crystal & symmetry & case & theory & bulk modulus [GPa] & experiment \\
\hline
NaBiSSe & R3m, No. 160 & - & PBE & 37 & - \\
rock-salt ZrN & Fm-3m & - & AM05 & 269 & bulk modulus 249 GPa (cubic rocksalt) \\
KScN₂I₂ & P4/mbm, No. 127 & - & PET-OMat-S (machine-learned potential) & 26 & - \\
gallium antimonide & - & - & optB86b-vdW & 48 & bulk modulus 56 GPa (zincblende) \\
rock-salt RbI & Fm-3m & at 1 GPa & MACE-MPA-0+D3(BJ) (machine-learned potential) & 17 & RbI (rock-salt, Fm-3m) at ambient pressure: bulk modulus 11.1 GPa \\
CuPt-ordered In₀.₅Ga₀.₅As & - & - & PBE & 53 & - \\
Mg₃CdZn₂O₆ & Pm, No. 6 & - & SevenNet-0 (machine-learned potential) & 113 & - \\
AgSe & F4̄3m, No. 216 & - & PBEsol & 63 & - \\
TiSiO4 & P2 & - & SevenNet-0+D3(BJ) (machine-learned potential) & 16 & - \\
WN & P-6m2 & on the lattice of TaN & CHGNet 0.3.0 (machine-learned potential) & 209 & unstrained WN (P-6m2): bulk modulus 342 GPa (powder, hydrostatic volume compression) \\
indium nitride & - & - & LDA & 144 & bulk modulus 140 GPa (wurtzite, 300 K, adiabatic, derived from measured elastic constants) \\
IrNi₃GeSi₃ & Pm, No. 6 & - & PET-OMat-S (machine-learned potential) & 166 & - \\